Simulation summary

At the HSEsol level, SrCu (P63/mmc) shows a volume of 30.9 Å³ per atom. According to DFT (PBEsol), YLuK2F8 (P4/mmm) has a density of 4.649 g/cm³, a mean distance to the nearest neighbour of 2.329 Å, a lattice constant a of 3.789 Å, a lattice constant c of 24.58 Å and a mean distance from the Y site to its 8 nearest neighbours of 2.274 Å. According to hybrid DFT (HSE06), tetragonal MoBaS₄ (#88) (+1.6% biaxial strain in the (001) plane) has a volume of 29.0 Å³ per atom. At the DFT (r2SCAN) level, cubic antiperovskite Ca3GeO (Pm-3m) (+2% biaxial strain in the (001) plane) (remark: doubtful) shows a median energy of the optical transitions of 2.326 eV. According to DFT-LDA, trigonal Pt₂Sn₃S₇Se₃ (#156) (remark: doubtful: it includes the strain energy of another functional's geometry) has a formation energy of -0.45 eV per atom. According to DFT (PBEsol), orthorhombic VTaHf₂Si₄ (#25) has a calculated band gap of 0.00 eV. At the DFT (PBEsol) level, monoclinic Ge₃SeSTe (#15) shows a volume of 22.1 Å³ per atom. At the hybrid DFT (HSE06) level, a freestanding sheet of Sn₃TiSe₈ (+1.5% uniaxial strain in its plane, at right angles to a shortest lattice vector, other dimensions held) shows a calculated smallest direct gap of 1.227 eV, an energy relative to the unstrained cell of 1.804 meV/atom and a uniaxial stress, positive in tension of 0.930 N/m. According to DFT-LDA, PtCuAl (Imma) (on the lattice of RuCuAl) has a density of states within about 0.2 eV of the Fermi level of 0.378 states/eV per atom. At the DFT-LDA level, monoclinic Pb₅SrTe₆ (#12) (+3% biaxial strain in the (001) plane) shows a calculated band gap of 0.80 eV. At the WC level, HgSb2 (P-3m1) shows a volume of 27.0 Å³ per atom. According to MACE-MPA-0 (machine-learned potential), trigonal W₃Ta₂C₂N₃ (#156) has a lowest optical phonon at the zone centre (negative if imaginary) of 50.19 cm⁻¹. According to PBEsol+SOC, CoCuAgAl3 (I4/mmm) has a calculated band gap of 0.00 eV. At the BEEF-vdW level, tetragonal Al₃CuCo₂ (#123) shows a volume of 12.2 Å³ per atom. According to r2SCAN50, Sr2SnTe3 (P-3m1) has a volume of 35.6 Å³ per atom. According to HSE03, trigonal Al₃Pt₂ (#164) has a calculated band gap of 0.00 eV. At the HSEsol level, TiRuCoAl (Pmmm) shows a volume of 12.6 Å³ per atom. According to hybrid DFT (HSE06), monoclinic Sc₄SSe₅ (#12) (remark: doubtful) has a calculated band gap of 0.44 eV. At the PET-OMAD-S (machine-learned potential) level, orthorhombic Mo₄WNb₂ (#42) (+2.4% uniaxial strain along [010]) shows a volume of 16.1 Å³ per atom. According to DFT (PBEsol), hexagonal Mo₃ZrHf₂N₆ (#189) has a formation energy of -1.12 eV per atom. At the DFT (r2SCAN) level, tetragonal Bi₃Ba₆O₂ (#139) shows an elastic constant C33 of 56.39 GPa, an elastic constant C44 of 12.44 GPa, a Poisson's ratio (Hill average) of 0.310, a longitudinal speed of sound in a polycrystal of 2.907 km/s, a transverse speed of sound in a polycrystal of 1.525 km/s and an elastic Debye temperature of 152.3 K. According to r2SCAN+SOC, orthorhombic RhNi₅MnTa (#47) has a density of states within about 0.2 eV of the Fermi level of 0.660 states/eV per atom, a largest spin moment on one atom of 3.818 μB and a largest orbital moment on one atom, in size of 0.018 μB. At the LAK level, cubic InFeRuNb (#216) (+3% biaxial strain in the (001) plane, other dimensions held) shows an energy relative to the unstrained cell of 35.91 meV/atom and a mean in-plane stress, positive in tension of 11.51 GPa. At the AM05 level, tetragonal Ge₂Si (#139) (started as I4/mmm) shows a density of states within about 0.2 eV of the Fermi level of 0.421 states/eV per atom and a mean Fermi velocity of 11.88 10⁵ m/s. At the vdW-DF3-opt1 level, tetragonal Cu₃PSe₄ (#121) shows a bulk modulus of 74 GPa. According to r2SCAN+rVV10, monoclinic Al₇NiRh₂Ir₄ (#12) has a density of states within about 0.4 eV of the Fermi level of 0.340 states/eV per atom. At the PET-MAD-S 1.6 (machine-learned potential) level, monoclinic Cu₂C₂N₂SeS (#6) shows a formation energy of 0.15 eV per atom. According to PBE0+SOC, triclinic AuCaF₅ (#2) has an elastic Debye temperature of 192.8 K. According to PET-MAD-S 1.6+D3(BJ) (machine-learned potential), orthorhombic C₁₀H₆N₄O₄ (#69) has a volume of 9.7 Å³ per atom. Experimentally, C10H6N4O4 (Fmmm) has a volume of 9.86 Å³/atom (293 K, diffraction). According to RPA@r2SCAN, orthorhombic CoRuVSi₃ (#25) has a formation energy of -0.26 eV per atom. According to PET-OMAD-S (machine-learned potential), trigonal Y₂Ti₆N (#164) has a formation energy of -0.32 eV per atom. According to PET-OMat-S (machine-learned potential), trigonal Cu₂MoTi₃ (#164) has a shear modulus (Hill average) of 34.15 GPa, a Young's modulus (Hill average) of 94.64 GPa, an elastic constant C11 of 203.7 GPa, an elastic constant C12 of 122.3 GPa, an elastic constant C13 of 93.57 GPa and an elastic constant C33 of 217.3 GPa.